DFT results

* AsBSi<sub>2</sub> [#122]: HSE lattice constant a 5.076 Å, lattice constant c 10.03 Å, density 3.647 g/cm³, mean distance to the nearest neighbour 2.113 Å, shortest distance from As to its first shell of neighbours 2.386 Å, longest distance from As to its first shell of neighbours 2.386 Å
* copper gallium tungsten oxide CuGaW<sub>2</sub>O<sub>6</sub> [#146], -0.8% (0001) biaxial strain: r²SCAN lattice constant a 4.810 Å, lattice constant c 15.48 Å, density 9.586 g/cm³, mean distance to the nearest neighbour 1.960 Å, shortest distance from W to its first shell of neighbours 2.033 Å, longest distance from W to its first shell of neighbours 2.085 Å
* InAl2As3 [I-4m2]: r²SCAN lattice constant a 4.111 Å, lattice constant c 17.46 Å, density 4.430 g/cm³, mean distance to the nearest neighbour 2.493 Å
* Hf2N2Se [P63/mmc], -0.75% biaxial strain in the (0001) plane: HSE lattice constant a 3.588 Å, lattice constant c 13.24 Å, density 10.44 g/cm³, mean distance to the nearest neighbour 2.270 Å, shortest distance from N to its first shell of neighbours 2.116 Å, longest distance from N to its first shell of neighbours 2.172 Å
* EuPo [#225]: GGA-PBEsol lattice constant a 6.565 Å, density 8.475 g/cm³, mean distance to the nearest neighbour 3.282 Å, mean distance from Eu to its 6 nearest neighbours 3.282 Å [observed: a = 6.72 Å (diffraction)]
* CsZnI3 [Cmc21]: HSE lattice constant a 8.494 Å, lattice constant b 16.53 Å, lattice constant c 7.034 Å, density 3.895 g/cm³, mean distance to the nearest neighbour 2.877 Å, mean distance from Cs to its 11 nearest neighbours 4.372 Å
* CdI2-type I<sub>2</sub>V [#164], -3% strain applied along the [1-100] axis: HSE06+D3 lattice constant a 4.018 Å, lattice constant c 6.931 Å, density 5.129 g/cm³, mean distance to the nearest neighbour 2.825 Å, shortest distance from V to its first shell of neighbours 2.825 Å, longest distance from V to its first shell of neighbours 2.849 Å [observed: unstrained I2V (CdI2 type, P-3m1): a = 4.06, c = 6.75 Å (298 K); unstrained I2V (P-3m1): density 5 g/cm³ (273 K)]
* Pr2Co3CuB4 [C222]: GGA-PBEsol lattice constant a 4.943 Å, lattice constant b 9.927 Å, lattice constant c 4.949 Å, density 7.733 g/cm³, mean distance to the nearest neighbour 2.151 Å
* strontium calcium oxide Sr<sub>2</sub>CaO<sub>3</sub> [#164]: HSE lattice constant a 3.559 Å, lattice constant c 8.739 Å, density 4.561 g/cm³, mean distance to the nearest neighbour 2.505 Å, mean distance from Ca to its 6 nearest neighbours 2.460 Å
* Cu<sub>2</sub>S<sub>3</sub>SeSiSr [#1], +1.6% (001) biaxial strain: r²SCAN lattice constant a 6.054 Å, lattice constant b 6.089 Å, lattice constant c 6.165 Å, density 3.995 g/cm³, mean distance to the nearest neighbour 2.310 Å, shortest distance from Se to its first shell of neighbours 2.286 Å
* ordered In<sub>0.75</sub>Ga<sub>0.25</sub>N [#115]: r²SCAN lattice constant a 3.439 Å, lattice constant c 9.815 Å, density 6.727 g/cm³, mean distance to the nearest neighbour 2.094 Å
* GaAlAsSb [Pmm2], at 3 GPa: r²SCAN lattice constant a 4.127 Å, lattice constant b 4.126 Å, lattice constant c 5.832 Å, density 4.906 g/cm³, mean distance to the nearest neighbour 2.493 Å, shortest distance from As to its first shell of neighbours 2.458 Å
* Ba2Lu2O5 [P4/mmm], -1.5% biaxial strain in the (001) plane: r²SCAN lattice constant a 4.243 Å, lattice constant c 8.451 Å, density 7.691 g/cm³, mean distance to the nearest neighbour 2.288 Å, shortest distance from Ba to its first shell of neighbours 2.774 Å, longest distance from Ba to its first shell of neighbours 3.232 Å
* titanium tantalum silicide TiTa<sub>3</sub>Si<sub>2</sub> [#42]: r²SCAN lattice constant a 5.018 Å, lattice constant b 8.726 Å, lattice constant c 8.677 Å, density 11.31 g/cm³, mean distance to the nearest neighbour 2.586 Å, mean distance from Ti to its 15 nearest neighbours 3.003 Å
* Bi<sub>2</sub>GeSe<sub>4</sub> [#166], at 1.5 GPa: r²SCAN+rVV10 lattice constant a 4.060 Å, lattice constant c 38.38 Å, density 7.334 g/cm³, mean distance to the nearest neighbour 2.820 Å
* BrLi<sub>10</sub>N<sub>3</sub> [#187]: HSE lattice constant a 7.334 Å, lattice constant c 3.839 Å, density 1.777 g/cm³, mean distance to the nearest neighbour 2.030 Å, shortest distance from Br to its first shell of neighbours 2.873 Å, longest distance from Br to its first shell of neighbours 2.873 Å [observed: a = 7.416, c = 3.865 Å (powder X-ray diffraction)]
* SiO2 [R32]: HSE lattice constant a 7.983 Å, lattice constant c 7.840 Å, density 2.075 g/cm³, mean distance to the nearest neighbour 1.613 Å, shortest distance from O to its first shell of neighbours 1.608 Å, longest distance from O to its first shell of neighbours 1.622 Å [observed: SiO2 (amorphous, fused quartz glass): density 2.2 g/cm³ (293 K)]
* GeLa<sub>4</sub>Ru<sub>4</sub>Si<sub>3</sub> [#107], at 0.5 GPa: r²SCAN lattice constant a 6.029 Å, lattice constant c 14.26 Å, density 7.154 g/cm³, mean distance to the nearest neighbour 2.650 Å, shortest distance from La to its first shell of neighbours 3.073 Å, longest distance from La to its first shell of neighbours 3.728 Å
* Ca3WO6 [C2/m], -3% uniaxial strain along [100]: r²SCAN lattice constant a 9.424 Å, lattice constant b 5.723 Å, lattice constant c 5.645 Å, density 5.166 g/cm³, mean distance to the nearest neighbour 2.035 Å, shortest distance from O to its first shell of neighbours 1.917 Å
* silver zinc gallium selenide AgZnGaSe<sub>3</sub> [#8]: HSE lattice constant a 13.62 Å, lattice constant b 4.028 Å, lattice constant c 5.952 Å, density 5.422 g/cm³, mean distance to the nearest neighbour 2.451 Å, β of the conventional cell 115.8 °
* Cd<sub>2</sub>Hg<sub>3</sub>S<sub>2</sub>Te<sub>3</sub> [#160]: r²SCAN lattice constant a 4.459 Å, lattice constant c 54.57 Å, density 6.753 g/cm³, mean distance to the nearest neighbour 2.683 Å
* As<sub>3</sub>BeCdSbSn<sub>2</sub> [#8]: r²SCAN lattice constant a 8.508 Å, lattice constant b 8.517 Å, lattice constant c 7.201 Å, density 5.524 g/cm³, mean distance to the nearest neighbour 2.428 Å, β of the conventional cell 125.7 °
* Nb3V2Cr [Cmmm], +3.6% biaxial strain in the (001) plane: r²SCAN lattice constant a 4.437 Å, lattice constant b 14.19 Å, lattice constant c 3.030 Å, density 7.532 g/cm³, mean distance to the nearest neighbour 2.688 Å, shortest distance from Nb to its first shell of neighbours 2.687 Å
* orthorhombic SSn [#62], -1.5% (001) biaxial strain: r²SCAN lattice constant a 11.18 Å, lattice constant b 3.896 Å, lattice constant c 4.649 Å, density 4.948 g/cm³, mean distance to the nearest neighbour 2.626 Å, shortest distance from Sn to its first shell of neighbours 2.626 Å [observed: SSn (Pnma): a = 11.201, b = 3.988, c = 4.332 Å (powder XRD, on the paper's own axes); unstrained SSn (orthorhombic, Pnma): density 5.08 g/cm³]
* Al<sub>5</sub>BN<sub>6</sub> [#157], +3% strain applied along the [0001] axis: r²SCAN lattice constant a 5.210 Å, lattice constant c 4.972 Å, density 3.264 g/cm³, mean distance to the nearest neighbour 1.775 Å, shortest distance from B to its first shell of neighbours 1.646 Å, longest distance from B to its first shell of neighbours 1.651 Å
* Ag<sub>2</sub>Al<sub>2</sub>SSe<sub>2</sub>Te [#5]: r²SCAN lattice constant a 12.40 Å, lattice constant b 6.007 Å, lattice constant c 6.060 Å, density 4.854 g/cm³, mean distance to the nearest neighbour 2.416 Å, β of the conventional cell 117.1 °
* zirconium tin oxide ZrSnO<sub>4</sub> [#65], at 4 GPa: HSE lattice constant a 6.733 Å, lattice constant b 6.800 Å, lattice constant c 3.197 Å, density 6.215 g/cm³, mean distance to the nearest neighbour 2.056 Å, shortest distance from Zr to its first shell of neighbours 2.075 Å
* LaNiGa<sub>3</sub> intermetallic [#107]: r²SCAN lattice constant a 4.282 Å, lattice constant c 10.22 Å, density 7.210 g/cm³, mean distance to the nearest neighbour 2.538 Å
* Zr2N2Te [P63/mmc], +1% biaxial strain in the (0001) plane: r²SCAN lattice constant a 3.742 Å, lattice constant c 13.98 Å, density 6.623 g/cm³, mean distance to the nearest neighbour 2.335 Å, shortest distance from N to its first shell of neighbours 2.143 Å, longest distance from N to its first shell of neighbours 2.196 Å
* GeSe [R-3m]: r²SCAN+rVV10 lattice constant a 3.758 Å, lattice constant c 23.30 Å, density 5.301 g/cm³, mean distance to the nearest neighbour 2.547 Å, mean distance from Se to its 3 nearest neighbours 2.547 Å [observed: GeSe (orthorhombic, Pnma): density 5.6 g/cm³ (298 K)]
* magnesium palladium antimonide Mg<sub>2</sub>Pd<sub>3</sub>Sb [#164]: r²SCAN lattice constant a 4.546 Å, lattice constant c 5.553 Å, density 8.179 g/cm³, mean distance to the nearest neighbour 2.747 Å, shortest distance from Mg to its first shell of neighbours 2.734 Å, longest distance from Mg to its first shell of neighbours 3.233 Å
* hexagonal close-packed Ar, at 8 GPa: HSE06+D3 lattice constant a 3.221 Å, lattice constant c 5.261 Å, density 2.807 g/cm³, mean distance to the nearest neighbour 3.221 Å, shortest distance from Ar to its first shell of neighbours 3.221 Å, longest distance from Ar to its first shell of neighbours 3.221 Å [observed: Ar (solid, Fm-3m) at ambient pressure: density 1.636 g/cm³ (solid near melting point); Ar (β, hP2, P63/mmc) at ambient pressure: a = 3.76, c = 6.141 Å (below 83.8 K)]